Computed values

DFT (r2SCAN) gives La4AsTe3 (I4/mmm) a density of states within about 0.4 eV of the Fermi energy of 0.573 states/eV per atom.
DFT (r2SCAN) predicts that Hf4TiZn5(101) surface (P4/mmm, No. 123) (9.5 Å thin film) has a vacuum work function of 4.01 eV.
DFT (r2SCAN) predicts that MoWS3 (Pm, No. 6) has a cell volume per atom of 16.7 Å3/atom.
SevenNet-l3i5 (machine-learned potential) gives Cd5SSe4 (Immm, No. 71) a cell volume per atom of 23.2 Å3/atom.
optB88-vdW predicts that BaSrPt2Ga2(11-20) surface (P-3m1, No. 164) (4.4 Å thin film) (remark: doubtful: it includes the strain energy of another functional's geometry) has a γ_surf of 0.77 J m-2.
hybrid DFT (HSE06) predicts that VCr(111) surface (Fd-3m, No. 227) (6.6 Å thin film) has a calculated energy band gap of 0.00 eV.
vdW-DF3-opt1 predicts that the (101) surface of Ca3Al2O6 (I4/mmm) (10.8 Å film) has an ionization energy of 5.07 eV.
PBEsol+DMFT predicts that the neutral Ge vacancy (V(Ge)) (site 1 of 3) in Ca2NbPt3Ge4 (P-4m2, No. 115) (cell size N_atoms = 30) has a maximum PM-phase persistent d-shell moment of 0.164 μB and a largest unscreened (instantaneous) d-shell local moment of 1.776 μB.
In experiments on undoped PbSe0.5Te0.5 (alloy, Fm-3m), the band gap is 0.3 eV (300 K, optical gap). r²SCAN-L gives a S atom occupying a Se lattice site (S(Se)) in Pb2SeTe (Pmm2, No. 25) (1 out of 8) a calculated max. energy gap near EF of 0.754 eV and a calculated energy gap between occupied and unoccupied states of 0.754 eV.
vdW-DF2 predicts that Sb substituting for Se (next to 3 Mg and 1 Zn) in MgZn5S4Se2 (P3m1) (1 in 6) (remark: doubtful: it includes the strain energy of another functional's geometry) has a substitution energy E_sub of 3.32 eV.
DFT (r2SCAN) predicts that FeCo2Ni2(10-11) surface (R-3m, No. 166) (6.4 Å thin film) has a γ_surf of 2.56 J m-2.
Experiment gives Al (fcc, Fm-3m) a work function of 4.28 eV ((110) face). DFT (PBEsol) gives the (110) face of aluminum (Al) (I4/mmm, No. 139) (4.0 Å thin film) a vacuum work function of 4.48 eV.
DFT (PBEsol) predicts that the (10-11) surface of AsTe2 (P-3m1) (15.0 Å film) has a nearest-neighbor distance averaged over all atoms of 2.783 Å, a vertical distance between the film's topmost and bottommost nuclei of 13.68 Å and a minimum distance between any two atoms of 2.677 Å.
rMS-RPBEl predicts that a (010)-oriented film of VMo2 (parent-cubic {110} orientation, with a thickness of about 11 Å) has a density of states within about 0.2 eV of the Fermi energy of 0.840 states/eV per atom.
DFT (PBEsol) gives a Ni atom occupying a Co lattice site (Ni(Co)) (12-fold site) in tetracobalt nitride (Co4N) (Pm-3m, No. 221) (1 out of 32) an a-axis lattice constant of 3.669 Å, a mean distance between the dopant and its 12 nearest neighbours of 2.634 Å and a per-atom volume change ΔV/V0 of -0.053 %.
hybrid DFT (HSE06) predicts that HfTi11N16 (Pm) has an average bond length from Hf to its 6 closest atoms of 2.175 Å and an average bond length from Ti to its 6 closest atoms of 2.078 Å.